| Crystal | Space group | Case | Method | Cell volume per atom [A^3/atom] | measured |
|---|---|---|---|---|---|
| trigonal CoCuAl | P3m1 | - | DFT-PBEsol | 11.9 | - |
| cubic ZrN | - | - | AM05 | 11.8 | volume 11.99 Å³/atom (diffraction) |
| orthorhombic Sc3InN4 | Cmmm | - | PET-MAD-S 1.6+D3(BJ) (machine-learned potential) | 11.5 | - |
| SrSi2 | P4132 | -4.5% biaxial strain in the (111) plane | PET-OMat-S (machine-learned potential) | 22.3 | unstrained SrSi2 (P4332): volume 23.04 Å³/atom (diffraction) |
| orthorhombic RhIrO4 | Cmmm | +1% biaxial strain in the (100) plane | DFT-PBE | 11.0 | - |
| monoclinic SiO2 | C2/c | -1.5% uniaxial strain along [100] | Tersoff (force field) | 16.1 | unstrained SiO2 (P3121): volume 12.56 Å³/atom (diffraction) |
| Mg3Zn4O7 | R3m | R3m order with 43% unlike pairs | SevenNet-l3i5 (machine-learned potential) | 12.3 | - |
| tetragonal LaB12Pb | P4/mmm | - | PET-MAD-S 1.6 (machine-learned potential) | 10.4 | - |
| 4H-Ge | P6_3/mmc | - | GFN1-xTB (tight binding) | 24.4 | Ge (Fd-3m): volume 22.64 Å³/atom (298 K, diffraction) |
| rhombohedral PbSnO2 | R3m | +3% biaxial strain in the (0001) plane | DFT-PBE | 19.4 | - |
| trigonal Sn5S3Se7 | P3m1 | - | r²SCAN+D3(BJ) | 25.3 | - |
| orthorhombic TiCoCuAl | Pmmm | - | DFT-PBEsol | 12.7 | - |